Calculated properties

We ran LAK on tetragonal HfZr3S8 (P-4m2) and found that its theoretical band gap is 1.36 eV.
In the lab, K2TeBr6 (P21/c) at ambient pressure shows an optical gap of 2.17 eV (optical). When cubic K2TeBr6 (potassium hexabromotellurate) (Fm-3m) (pressurized to 2 GPa) is calculated with DFT (LDA), the theoretical band gap is 1.33 eV.
We ran HSE06@PBE on trigonal Ga6Al2TeSe7 (P3m1) (under biaxial strain of +1% in the (10-10) plane, other dimensions fixed) and found that its theoretical band gap is 1.18 eV.
When rhombohedral NaLiNb2O6 (R3) is calculated with PBE0, the theoretical band gap is 5.32 eV.
When orthorhombic Mg3PAs (Pmm2) (+3% biaxial strain parallel to (010)) is calculated with GW (G0W0@PBE), the theoretical band gap is 1.88 eV.
When tetragonal CdZnO2 (P4/mmm) is calculated with DFT-PBEsol, the theoretical band gap is 0.00 eV.
When trigonal Ti4In2CO (P-3m1) (-1.5% biaxial strain parallel to (0001)) is calculated with DFT-PBEsol, the theoretical band gap is 0.00 eV.
We ran r²SCAN+rVV10 on tetragonal SrPbBr4 (P4/nmm) (pressurized to 4 GPa) and found that its theoretical band gap is 2.52 eV.
We ran DFT (r2SCAN) on trigonal Mo2S3Te (P3m1) and found that its theoretical band gap is 0.31 eV.
We ran DFT-PBE on trigonal Co2NiSi6 (P-3m1) (-1% biaxial strain parallel to (0001)) and found that its theoretical band gap is 0.00 eV.
Measurements on unstrained TiCo (Pm-3m) find a band gap of 0 eV (a metal, no gap). When cubic TiCo (Pm-3m) (+1.5% biaxial strain parallel to (001)) is calculated with DFT-PBEsol, the theoretical band gap is 0.00 eV.
We ran HSEsol on monoclinic TiSiN2O (Cc) (uniaxially strained by +1% along [001]) and found that its theoretical band gap is 3.75 eV.
We ran HSE06@PBE on BaSrF2Cl2 (Imma) (-0.5% uniaxial strain along [010]) and found that its theoretical band gap is 7.09 eV.
We ran DFT-PBE on trigonal Mo2Co2NiSi4 (P3m1) (+1.5% biaxial strain parallel to (0001)) and found that its theoretical band gap is 0.00 eV.
We ran DFT-PBE on tetragonal Bi2O2Se (bismuth oxyselenide) (I4/mmm) and found that its theoretical band gap is 0.35 eV.
We ran DFT (r2SCAN) on tetragonal Si5C3Ge2 (I-4m2) and found that its theoretical band gap is 0.00 eV.